First-principles data

HSEsol predicts that ordered KBr0.5Cl0.5 (No. 36) has a calculated band gap of 5.74 eV.
r2SCAN+rVV10 predicts that RhRuF6 (No. 148) has a calculated band gap of 0.76 eV.
r2SCAN gives PaAuSi (No. 187) a calculated band gap of 0.00 eV.
HSE06 predicts that NaRuP (P4/nmm) has a calculated band gap of 0.00 eV.
r2SCAN+U gives ZnNiO2 (No. 166) a calculated band gap of 2.27 eV.
HSE06 predicts that Tl2PdSe2 (No. 55) has a calculated band gap of 0.13 eV.
In experiments on Ti3Ir (A15, Pm-3n), the band gap is 0 eV (a metal, no gap). PBE predicts that Ti3Ir (No. 66) (no spin) has a calculated band gap of 0.00 eV.
r2SCANh gives NaBeP (No. 198) a calculated band gap of 2.23 eV.
HSE06 predicts that LiLaOTe (No. 129) has a calculated band gap of 2.97 eV.
r2SCANh predicts that AlSbTe (Cmc21) has a calculated band gap of 2.22 eV.
PBE gives Zn3Be2O5 (No. 4) a calculated band gap of 2.33 eV.
HSE06 predicts that potassium calcium bromide (No. 62) has a calculated band gap of 5.98 eV.
r2SCAN gives Nb2Ni21B6 (No. 225) a calculated band gap of 0.00 eV.
r2SCAN+rVV10 predicts that AcCrHO2 (No. 136) has a calculated band gap of 0.11 eV.
r2SCAN+rVV10 predicts that Mg2ZnP2 (No. 164) has a calculated band gap of 1.08 eV.
HSE06 gives RbAl(SeO4)2 (C2/m) a calculated band gap of 5.59 eV.
Experiment gives Hf0.5Ti0.5O2 (orthorhombic, Pbcn) an optical gap of 3.42 eV (film, annealed, indirect allowed transition, XPS Hf:Ti 0.38:0.62, optical absorption). DD-r2SCANH with spin-orbit coupling predicts that ordered Hf0.5Ti0.5O2 (No. 141) has a calculated band gap of 6.10 eV.
In experiments on WSe2 (2H, P63/mmc), the band gap is 1.3 eV (time-resolved ARPES). r2SCAN+rVV10 gives 3R-tungsten(IV) selenide a calculated band gap of 1.16 eV.
As measured, AgAlTe2 (I-42d) has a band gap of 2.27 eV. HSE06 gives silver aluminium telluride (No. 92) a calculated band gap of 2.05 eV.
r2SCAN gives Y3Pb (Pm-3m) a calculated band gap of 0.00 eV.
HSE06 predicts that Mg2PdO4 (No. 74) has a calculated band gap of 2.46 eV.
r2SCAN+rVV10 gives Na2SnS3 (No. 36) a calculated band gap of 2.42 eV.
PBE gives AgBi2F12 (P-1) a calculated band gap of 0.68 eV.
Measurements on PdTa2Se6 (C2/m) find a band gap of 0 eV (a metal, no gap). PBE gives PdTa2Se6 (C2/m) a calculated band gap of 0.00 eV.